CoBe4Si (F-43m) by r2SCAN → volume 8.3 Å³ per atom
HgF2·H2O (P21/m) by r²SCAN+rVV10 → volume 10.4 Å³ per atom
Al (P-3m1) by r2SCAN → volume 16.6 Å³ per atom [lab value: Al (Fm-3m): volume = 16.60 Å³/atom (diffraction)]
Ba2Sc8Ir5Cu3 (I4/mmm) by r2SCAN → volume 21.1 Å³ per atom
Ba2MgCl6 (P-3) by r²SCAN+rVV10 → volume 25.2 Å³ per atom
KBiTe2 (Fd-3m) by r²SCAN+rVV10 → volume 36.0 Å³ per atom
CrB2O6 (Pnma) by r2SCAN → volume 12.7 Å³ per atom
Na2SrGeSb2(PO4)6 (C2/c) by r2SCAN → volume 12.5 Å³ per atom
zinc-blende GaP (F-43m) by r²SCAN+rVV10 → volume 20.1 Å³ per atom [lab value: volume = 20.24 Å³/atom (diffraction)]
V5Ni2Ru (P4/mmm) by r2SCAN → volume 12.8 Å³ per atom
ThPt3Be2 (P6/mmm) by r2SCAN → volume 15.5 Å³ per atom
Ba5LaTh25P32 (P3m1) by r2SCAN → volume 26.8 Å³ per atom
Ac3AgS2 (P4/nmm) by r²SCAN+rVV10 → volume 30.5 Å³ per atom
Ti3Al2Si4 (Amm2) by r2SCAN → volume 14.7 Å³ per atom
LiIr (P-6m2) by r2SCAN → volume 13.2 Å³ per atom [lab value: volume = 13.36 Å³/atom (diffraction)]
NeSF6 (Cmcm) by r²SCAN+rVV10 → volume 13.1 Å³ per atom
La17ScRuZn17Si18 (Cm) by r2SCAN → volume 22.4 Å³ per atom
Sc2B3C3 (P6_3/mcm) by r2SCAN → volume 9.4 Å³ per atom
CaCo7Al16O32 (P-43m) by r²SCAN+U → volume 9.7 Å³ per atom
Ba2LaSF5 (P4/nmm) by r2SCAN → volume 19.4 Å³ per atom
NiNbF8 (P2/c) by r²SCAN+rVV10 → volume 12.7 Å³ per atom
NaMn7Ir6As (P4/nmm) by r2SCAN → volume 14.7 Å³ per atom
SiO2 (P-1) by r2SCAN → volume 17.3 Å³ per atom [lab value: SiO2 (P3221): volume = 12.57 Å³/atom (diffraction)]
WRe2Fe2CoP3 (Pnma) by r2SCAN → volume 11.7 Å³ per atom